crystal & space group & case & method & remark & result & experiment \\
\hline
Zr₃C₂N & #164 & - & r2SCAN meta-GGA & - & C33 472.7 GPa; C44 183.5 GPa; Poisson's ratio νH in the Hill approximation 0.198; longitudinal sound velocity vl (polycrystalline) 8.448 km/s; aggregate shear-wave velocity VS 5.186 km/s; Debye temperature (elastic) 729.2 K & - \\
FeGa₂Te₄ & #111 & - & LAK & not the ground state & magnetic moment 0.57 μB/atom & - \\
ScAgHfS₄ & #74 & - & DFT-LDA & - & theoretical smallest valence-to-conduction band gap at the same k-point 0.483 eV & - \\
NiCrF₆ & #148 & - & MGGAC & - & theoretical Eg 0.61 eV & - \\
Zn₇P & #225 & - & BLYP & - & volume 16.7 Å3/atom & - \\
YGaN₂ & #115 & uniaxial [100] strain of +0.5% & CAM-B3LYP & - & theoretical Eg 4.58 eV & - \\
ZrMo₃CN₃ & #156 & - & r2SCAN meta-GGA & - & density of electronic states g(E) within roughly 0.2 eV on either side of the Fermi level 0.368 states/eV per atom & - \\
MgAgInAl & #8 & - & HSE06 hybrid DFT & - & density of electronic states g(E) within roughly 0.2 eV on either side of the Fermi level 0.228 states/eV per atom; mean Fermi speed 11.51 10⁵ m/s & - \\
chalcopyrite CuGaTe₂ & - & uniaxial ε_[110] = +3%, ε⊥ = 0 & r2SCAN+SOC & - & E_strained − E_unstrained 7.086 meV/atom; σ (uniaxial, tension positive) 2.684 GPa & - \\
K₄H₂ClBr & #10 & - & DFT-LDA & - & electron band mass 0.46 m₀ & - \\
Cd₂Hg₂ZnSe₅ & #8 & +1.5% biaxial strain in (001), no Poisson relaxation & LC-ωPBE & - & theoretical smallest valence-to-conduction band gap at the same k-point 5.279 eV; E_strained − E_unstrained 5.176 meV/atom; average in-plane stress (tensile positive) 2.016 GPa & - \\
FeRu₃Al₄ & #123 & - & DFT-LDA & doubtful: it includes the strain energy of another functional's geometry & enthalpy of formation -0.53 eV per atom & - \\
ZrZnGa₂ & #123 & - & MACE-MPA-0 (machine-learned potential) & without LO-TO splitting & highest Γ-point phonon frequency 223 cm-1 & - \\
ZrTiHfN₃ & #44 & using the ZrTiNbN₃ cell parameters & DFT (PBEsol) & - & theoretical Eg 0.00 eV & - \\
HgBiOS & #5 & - & r2SCAN meta-GGA & - & volume 21.6 Å3/atom & - \\
Nb6AlGa & Pm-3 & - & BLYP & doubtful: it includes the strain energy of another functional's geometry & enthalpy of formation -0.12 eV per atom & - \\
CaMn₂P₂ & #164 & uniaxial [0001] strain of +1.5% & DFT-LDA & - & density of electronic states g(E) within roughly 0.2 eV on either side of the Fermi level 0.733 states/eV per atom; DOS spin polarization near EF 12.54 %; largest single-site spin moment (m_max) 1.979 Bohr magnetons & CaMn2P2 (P-3m1): ordered moment 4.2 μB (for Mn, give or take 0.5, at a low temperature, by neutron diffraction, on a single crystal) \\
Cs₂NaZnF₆ & #225 & - & HSE06 hybrid DFT & - & enthalpy of formation -2.37 eV per atom & - \\
Al₄NP₂Sb & #156 & - & DFT (PBEsol) & - & minimum optical phonon frequency ω_min at the Γ point (imaginary modes negative) 43.77 cm-1 & - \\
Al6As5Sb & C222 & at 2 GPa & B3LYP & - & theoretical Eg 2.38 eV & - \\
C2GeSi9 & P3m1 & - & HSE06 hybrid DFT & - & bulk modulus 111 GPa & - \\
FeIr₂Rh & #119 & under an applied pressure of 2 GPa & HISS & - & magnetic moment 1.01 μB/atom & - \\
Mo₄Pt₃Ag & #35 & - & rev-vdW-DF2 & doubtful: it includes the strain energy of another functional's geometry & enthalpy of formation -0.11 eV per atom & - \\
Pb₄CdSnTe₆ & #164 & - & PET-MAD-S 1.6 (machine-learned potential) & - & minimum optical phonon frequency ω_min at the Γ point (imaginary modes negative) 25.45 cm-1 & - \\